crystal, symmetry, case, functional, calculated energy band gap [eV], experiment
Ge7Si, "P3m1, No. 156", -, revPBE, 0.15, -
PbF2, Fm-3m, -1.2% biaxial strain in the (001) plane, HSE06@PBE, 5.65, "unstrained PbF2 (cubic, Fm-3m): band gap 5.0 eV"
chalcopyrite CuInSe2, "I-42d, No. 122", -, PW91, 0.00, "band gap 1.04 eV (chalcopyrite, 300 K)"
CdSnO2, "P4mm, No. 99", at the lattice parameters of ZnSnO2, PBE+D3(BJ), 0.46, -
GeSi15, "P3m1, No. 156", -, RPBE, 0.42, -
LiBiCl6, "R-3, No. 148", -, DFT (PBEsol), 0.73, -
Li2GeO3, "Cmc21, No. 36", -, HSE06@PBE, 5.37, optical gap 6.0 eV
IrMoNi2Si4, "Pm, No. 6", -, DFT (r2SCAN), 0.00, -